DFT results

According to DFT (LDA), SnPd5Y (P4/mmm, #123) (remark: doubtful: it includes the strain energy of another functional's geometry) has an E_form of -0.69 eV atom⁻¹.

At the HISS level, the Rh2WMg (110) surface (P4/mmm, #123) (film thickness 10.1 Å) (remark: doubtful: it includes the strain energy of another functional's geometry) shows a surface energy σ of 2.08 J/m^2.

At the DFT-r2SCAN level, Ga3P2Sb (Cm, #8) shows an average volume per atom of 22.9 Å^3/atom.

At the BEEF-vdW level, Ga substituting for Sn (site 1 of 2) in Pb2Sn4S3Se3 (P2/m) (1 in 8) shows a theoretical gap between the highest occupied and lowest unoccupied levels of 0.000 eV.

At the N12 level, SnIn2Ag12Au (P4mm, #99) shows a DOS within ~0.4 eV of EF of 0.294 states/eV per atom.

At the DFT-HSE06 level, the PtIrGe4 (110) surface (I41/amd, #141) (film thickness 6.3 Å) shows a theoretical energy band gap of 0.00 eV.

According to r2SCAN+SOC, La_V in Rh3V (Pm-3m, #221) (1 out of 8) (remark: doubtful: it includes the strain energy of another functional's geometry) has a substitutional energy of 0.81 eV.

According to vdW-DF2, the (001) surface of Ca2RhF8 (C2/m) (12.7 Å film) (remark: doubtful: it includes the strain energy of another functional's geometry) has a surface energy σ of 0.61 J/m^2.

At the PET-OMat-S (machine-learned potential) level, Mg_In (4-fold site) in Ga2In2N3As (R3m, #160) (1 out of 8) shows a substitutional energy of -1.61 eV.

When CdS (Fm-3m) is measured, a = 5.464 Å (powder). When CdS (hexagonal, P63mc) is measured, the density is 4.82 g/cm³ (298 K). At the DFT-HSE06 level, rock-salt CdS (Fm-3m) shows a unit cell dimension a of 5.453 Å, a ρ_calc of 5.917 g cm⁻³, an average nearest-neighbour interatomic distance of 2.727 Å and an average distance between Cd and its 6 nearest neighbours of 2.727 Å.

At the TM level, Sr3Ti2O6 (I4/mmm) shows a DOS within ~0.4 eV of EF of 0.353 states/eV per atom.

At the DFT-PBEsol level, the (0001) surface of Sc2Ni6Si (P-3m1) (5.3 Å film) shows a DOS within ~0.2 eV of EF of 0.728 states/eV per atom.

At the optPBE-vdW level, the Co5Fe2Ti (100) surface (I4/mmm, #139) (film thickness 9.6 Å) (remark: doubtful) shows a DOS within ~0.2 eV of EF of 1.194 states/eV per atom, an electron spin polarization in an energy window around EF of -57.16 % and a largest local spin magnetic moment μ_spin of 2.840 μ_B.

According to DFT-r2SCAN, neutral V_Ga (site 1 of 2) in Ga3Pt12Mg (P4/mmm, #123) (32-atom supercell, elemental reference states) has a defect formation energy of 2.62 eV.

According to HSE03, Cu3ScAl2SiSe8 (P-4) has a theoretical energy band gap of 2.49 eV.

According to DFT-PBEsol, neutral V_P (6-fold site) in Fe6ZrP4 (P-6m2, #187) (33-atom supercell, elemental reference states) has a defect formation energy of 4.45 eV.

At the MACE-MPA-0 (machine-learned potential) level, the NiTiZr2 (110) surface (P4mm, #99) (film thickness 6.5 Å) shows a surface energy σ of 1.47 J/m^2.

At the DFT-PBEsol level, the ZnNiIrTa (100) surface (I-4m2, #119) (film thickness 3.9 Å) shows a DOS within ~0.2 eV of EF of 0.574 states/eV per atom.

At the DFT-HSE06 level, neutral V_Al in AlCo3Si5 (P-1, #2) (36-atom supercell, elemental reference states) (remark: doubtful: it includes the strain energy of another functional's geometry) shows a defect formation energy of 2.25 eV.

At the DFT-HSE06 level, a (0001) film of CrAl3 (about 9 Å thick, with Zn for the outermost Al) shows a theoretical energy band gap of 0.00 eV.

At the DFT-r2SCAN level, Zr2ThO6 (C2/m, #12) shows an average volume per atom of 14.7 Å^3/atom.

According to WC, Au_Ni in NiPt2Hf (P4/mmm, #123) (12.5% Au doping) has a DOS within ~0.4 eV of EF of 0.427 states/eV per atom.

According to PET-MAD-S 1.6 (machine-learned potential), As substituting for P in BSi2P (I-42d) (1 in 16) has a substitutional energy of 0.54 eV.

At the DFT-HSE06 level, Cr substituting for Ta in theta-TaN (P-6m2) (1 in 18) (remark: doubtful: the cell isn't fully relaxed) shows a DOS within ~0.4 eV of EF of 0.077 states/eV per atom.